With PBE+U, we obtain for Co1 Na6 O8 Si2 in P-1 a max. atomic spin moment m_s of 2.660 Bohr magnetons.
Calculations on W with DFT-PBE yield a mean atomic volume of 16.0 Å³ per atom. In experiments on it, the volume is 15.85 Å³/atom (diffraction).
With SevenNet-0 (machine-learned potential), we obtain for Ba1 Bi1 Li1 in P-62m a mean atomic volume of 35.4 Å³ per atom.
Calculations on Ag1 W4 in Fmmm (ε_biax = +2.4% in the (001) plane, all other strains zero) with DFT-PBE yield an electronic density of states near the Fermi level (within about 0.2 eV) of 0.590 states/eV per atom, an E(ε) − E(0) of 32.52 meV atom⁻¹ and a mean in-plane normal stress in the tension-positive convention of 12.48 GPa.
With HSE06@PBE, we obtain for Mo1 O6 W1 in P4/nmm (at 5 GPa) a calculated band gap of 1.81 eV.
Calculations on hexagonal BaVSe3 (ε_biax = +2% in the (0001) plane, all other strains zero) with DFT-PBEsol yield an electronic density of states near the Fermi level (within about 0.2 eV) of 0.810 states/eV per atom and a spin polarization P close to the Fermi level of 74.25 %.
Calculations on Fe1 Ni3 Si4 in R3 with MACE-MPA-0 (machine-learned potential) (remark: without LO-TO splitting) yield a highest-frequency Γ mode without LO–TO splitting of 384 1/cm.
Calculations on 4H-SiC (uniaxial [1-100] strain of +1.6%) with PW91 yield a mean atomic volume of 10.6 Å³ per atom. As measured, unstrained SiC (R3m) has a volume of 10.35 Å³/atom (diffraction).
With DFT-r2SCAN, we obtain for Ge1 Mg1 O6 Sc2 in P21/c (at 15 GPa) a unit cell dimension a of 4.905 angstrom, a lattice constant b of 5.258 angstrom, a unit-cell parameter c of 8.690 angstrom, a density of 5.051 g/cm^3, a nearest-neighbor distance averaged over all atoms of 1.904 angstrom and a shortest bond length from O to its first coordination sphere of 1.842 angstrom.
Calculations on Hf3ZrO8 in Pmm2 with DFT-PBEsol yield a formation energy of -3.62 eV atom⁻¹.
With HSE06@PBE, we obtain for a freestanding sheet of Mo3 S1 Se3 Te2 (strained +1% along both in-plane axes) a calculated minimum vertical band gap of 1.854 eV.
With DFT (LDA), we obtain for Al3RhN in Pm-3m (on the lattice of Fe3RhN) an electronic density of states near the Fermi level (within about 0.2 eV) of 0.272 states/eV per atom, a Hill shear modulus of 99.71 GPa, a Young's modulus (Voigt–Reuss–Hill average) of 272.5 GPa, a stiffness matrix element C11 of 432.9 GPa, a stiffness matrix element C12 of 294.0 GPa and a stiffness matrix element C44 of 127.1 GPa.